Formula	Space group	System	Method	Result	experiment
(01-12)-oriented BeAl2Ta2O9 surface	No. 167	-	r2SCAN meta-GGA	ionization potential 7.70 eV	-
AlW6O15F6	No. 148	-	r2SCAN, for the best-conducting or the mean polarisation	energy of the lowest plasmon for the best-conducting or the mean polarisation 2.16 eV	-
CaGa3N3	No. 160	-	HSE06 with spin-orbit coupling where it matters, at 300 K	density-of-states mass of the holes in HSE06 1.06 mₑ	-
Ba4YBi2TaO12	No. 10	-	an optimally tuned hybrid with spin-orbit coupling	calculated band gap 2.14 eV	-
Na2MgSi	No. 194	temperature: 600, bands: hse06, carriers: holes, doping: 19	phonons at Γ and the response to a field (r2SCAN+rVV10)	static permittivity, as AMSET was given it 19.3; polar phonon's effective energy 31 meV	-
PbLuMn2Te8	No. 99	wavelength: 633, thickness: 10	PBEsol, from the optical spectrum	plasma energy of the free electrons 4.72 eV	-
Hf8C4N3	C2/m	(20-1) surface	r2SCAN meta-GGA	surface energy 1.89 J/m²	-
Lu3B5O12	No. 53	-	r2SCAN meta-GGA	bulk modulus 211 GPa	-
antiperovskite Lu3InN	Pm-3m	-	r2SCAN meta-GGA	bulk modulus 104 GPa	-
AgBi3O6	P21/c	-	r2SCAN meta-GGA	shear modulus 28 GPa; Young's modulus 77 GPa	-
CsAgSe	Cmcm	(130) surface	r2SCAN+rVV10	surface energy 0.40 J/m²	-
Na2Mg2Zn15	No. 166	-	r2SCAN meta-GGA	ratio of the second-greatest to the greatest of the three principal plasma energies 1; share of sunlight that a flat surface absorbs 20 %; transmittance of daylight through a film 10 nm thick 16 %; plasmonic quality −ε1/ε2 at 633 nm 1.02; reflectance at 633 nm 78 %; contrast of the reflectance between polarisations at 633 nm 1 points	-
K2Hf3O6(O2)	No. 11	-	HSE06 hybrid DFT	calculated least direct gap 4.96 eV; density 6.34 g/cm³; energy above competing phases 39 meV/atom	-
Cs4SeCl2	Cmmm	-	DD-r2SCANH with spin-orbit coupling	excess of the least direct gap over the band gap by DD-r2SCANH 0.14 eV	-
scandium aluminate	No. 33	-	r2SCAN meta-GGA	formation energy -3.54 eV per atom	-
bismuth nickelate	No. 146	-	r2SCAN+U	shear modulus 60 GPa; Young's modulus 158 GPa	-
(100)-oriented LiCr(TeO3)2 surface	No. 122	-	r2SCAN+U	ionization potential 5.40 eV	-
(130)-oriented ordered In0.8Ga0.2N surface	No. 33	-	r2SCAN+rVV10	surface energy 1.78 J/m²	-
Sc4Si7	Fmm2	-	r2SCAN meta-GGA	width of the hyperbolic range of photon energy 0.00 eV; chroma C* 2; lightness L* 81; redness a* 0.00; yellowness b* 2; least plasma energy over polarisations 2.28 eV	-
LiAlTi2O6	No. 146	-	r2SCAN meta-GGA	bulk modulus 181 GPa	-
NaIr2B2	No. 139	-	r2SCAN meta-GGA	net magnetic moment 0.00 μB per atom	-
CdSnAsP	No. 24	-	G0W0@r2SCAN	electrons' onset of fast impact ionisation by G0W0 5.1 eV; calculated band gap by G0W0, as the ionisation rates use it 0.66 eV; holes' onset of fast impact ionisation by G0W0 3.7 eV; lifetime of electrons 15 eV above the conduction bottom by G0W0 0.50 fs	-
gallium nitride	No. 223	-	r2SCAN meta-GGA	volume 13.9 Å³ per atom	GaN (P63mc): volume 11.52 Å³/atom (diffraction)
NaCuB3Se	I4/mmm	(001) surface	r2SCAN meta-GGA	ionization potential 3.87 eV	-
Ag2GaAlSe4	No. 82	-	TASK	calculated excess of the least direct gap over the band gap in TASK 0.00 eV	-
TiSeS	No. 164	temperature: 300	Boltzmann equation in r2SCAN+rVV10	mean lattice thermal conductivity in r2SCAN with dispersion forces at 300 K 5.91 W/(m K); lattice thermal conductivity in its worst direction at 300 K by the Boltzmann equation in r2SCAN 1.93 W/(m K); ratio of the best direction's lattice thermal conductivity to the worst's at 300 K by the Boltzmann equation in r2SCAN 4.09; mean width of the phonons, as a share of their frequency, at 300 K by the Boltzmann equation in r2SCAN 3.40 %	TiSeS (alloy, P-3m1): thermal conductivity 0.96 W/(m K) (300 K, less the electrons' part)
scheelite cerium(IV) germanate	-	temperature: 300	r2SCAN meta-GGA	lattice thermal conductivity along c at 300 K by the Boltzmann equation in r2SCAN 6.11 W/(m K)	-
MgAl2HfN4	No. 7	-	DD-r2SCANH with spin-orbit coupling	calculated band gap 5.55 eV	-
Ca4ZrTi3Si4O20	No. 2	-	PBE0	net magnetic moment 0.00 μB per atom	-
Heusler Co2FeSn	-	-	OFR2	net magnetic moment 1.47 μB per atom	Co2FeSn (Fm-3m): saturation moment per atom 1.295 μB (film, 5 K, magnetometry)
Zn2W3O8	No. 186	temperature: 300, grain: 50	Boltzmann equation in r2SCAN+U	mean lattice thermal conductivity at 300 K by the Boltzmann equation in r2SCAN+U 11.74 W/(m K); lattice thermal conductivity in its worst direction at 300 K by the Boltzmann equation in r2SCAN+U 6.86 W/(m K); ratio of the best direction's lattice thermal conductivity to the worst's at 300 K by the Boltzmann equation in r2SCAN+U 2.07; mean width of the phonons, as a share of their frequency, at 300 K by the Boltzmann equation in r2SCAN+U 1.09 %; share of the lattice thermal conductivity that is tunnelling between modes at 300 K by the Boltzmann equation in r2SCAN+U 1.98 %; mean lattice thermal conductivity in r2SCAN+U at 300 K in grains of 50 nm 4.6 W/(m K)	-
AlWO4	No. 12	temperature: 300	Boltzmann equation in the hybrid HSE06	mean lattice thermal conductivity at 300 K by the Boltzmann equation in HSE06 31.85 W/(m K); lattice thermal conductivity in its worst direction at 300 K by the Boltzmann equation in HSE06 17.98 W/(m K); ratio of the best direction's lattice thermal conductivity to the worst's at 300 K by the Boltzmann equation in HSE06 2.49; mean width of the phonons, as a share of their frequency, at 300 K by the Boltzmann equation in HSE06 0.90 %; share of the lattice thermal conductivity that is tunnelling between modes at 300 K by the Boltzmann equation in HSE06 2.00 %	-